Calculations on ordered HfZrCSe₀.₅S₀.₅ (space group No. 187) (3 + 3 superlattice) with HSE06 hybrid DFT yield a calculated energy band gap of 0.00 eV.

With HSE06+D3(BJ), we obtain for bismuth selenoiodide (BiSeI) (space group No. 186) a calculated energy band gap of 2.01 eV. In experiments on BiSeI (Pnma), the band gap is 1.3 eV (experimental value quoted from Springer Materials).

With HSE06+D3, we obtain for In₂SeSH₂ (space group No. 1) (1 + 1 superlattice) a calculated energy band gap of 2.42 eV.

Calculations on intermetallic Ti₂In (space group No. 63) with LAK yield a calculated energy band gap of 0.00 eV.

Calculations on ordered Ba₀.₅Ca₀.₅ZnBiH (space group No. 6) (2 + 2 superlattice) with PBEsol+D3(BJ) yield a calculated energy band gap of 0.35 eV.

With LDA+U, we obtain for ordered NdCd₀.₅Hg₀.₅ (space group No. 123) (1 + 1 superlattice) a calculated energy band gap of 0.00 eV.

Calculations on Cu3Ti (space group Pmmn) with HSE06 hybrid DFT yield a calculated energy band gap of 0.00 eV.

Calculations on barium trisulfide (BaS₃) (space group No. 41) with r2SCAN meta-GGA yield a calculated energy band gap of 1.43 eV. As measured, BaS3 (P-421m) has a band gap of 2.51 eV (nanostructure, diffuse reflectance).

Calculations on ordered Zr₀.₅Ti₀.₅Te (space group No. 187) (1 + 1 superlattice) with PBEsol+DMFT yield a calculated energy band gap of 0.00 eV.

With PBEsol+DMFT, we obtain for HfFeIr2Co2AlGa (space group P-4m2) (1 + 1 superlattice) a calculated energy band gap of 0.00 eV.

With HSE06 hybrid DFT, we obtain for SrRhNiSb₂ (strontium rhodium nickel antimonide) (space group No. 129) a calculated energy band gap of 0.00 eV.

Calculations on IrGaSi (space group P2/m) (1 + 1 superlattice) with DFT (PBEsol) yield a calculated energy band gap of 0.00 eV.